DFT results

crystal, space group, case, experiment, method, result
Au5Ag, R32, -, -, r2SCAN+D3(BJ)-ATM+SOC, electronic density of states near the Fermi level (within about 0.2 eV) 0.300 states/eV per atom
TaGeSi, P4/nmm, -, -, r2SCAN meta-GGA, "electronic density of states near the Fermi level (within about 0.2 eV) 0.260 states/eV per atom; intraband plasma frequency ω_p (isotropic average) 5.713 eV; intraband plasma frequency ω_p (E ∥ ab) 6.119 eV; free-carrier plasma energy in the c direction 4.797 eV; (ρλ)_avg over directions 13.41 10⁻¹⁶ Ω m²; bulk resistivity × MFP, basal plane 12.06 10⁻¹⁶ Ω m²"
hcp Re, P63/mmc, -1.2% biaxial strain in the (0001) plane, -, DFT (PBE), electronic density of states near the Fermi level (within about 0.2 eV) 0.766 states/eV per atom; average electron speed at the Fermi level 5.352 10⁵ m/s; E_strain 10.10 meV per atom; average in-plane stress (σ_xx + σ_yy)/2 (tensile > 0) -9.421 GPa
ZrW2, Fd-3m, -0.5% biaxial strain in the (110) plane, -, rev-vdW-DF2, electronic density of states near the Fermi level (within about 0.2 eV) 0.464 states/eV per atom
Zr3WN4, Pm-3m, -, -, LAK, electronic density of states near the Fermi level (within about 0.2 eV) 0.464 states/eV per atom
Ga₂LiPd, #225, -, -, revTPSS, electronic density of states near the Fermi level (within about 0.2 eV) 0.218 states/eV per atom; average electron speed at the Fermi level 10.85 10⁵ m/s
rutile ruthenium dioxide, -, -, -, DFT (PBE), electronic density of states near the Fermi level (within about 0.2 eV) 0.592 states/eV per atom
NbCo2Al, P4/mmm, on the lattice of NbRu2Al, unstrained NbCo2Al (Fm-3m): ordered moment 0.67 μB (for Co), DFT (PBE), electronic density of states near the Fermi level (within about 0.2 eV) 0.553 states/eV per atom; average electron speed at the Fermi level 2.993 10⁵ m/s; spin polarisation in the vicinity of the Fermi level 76.27 %; maximum spin magnetic moment on a single atom 1.069 Bohr magnetons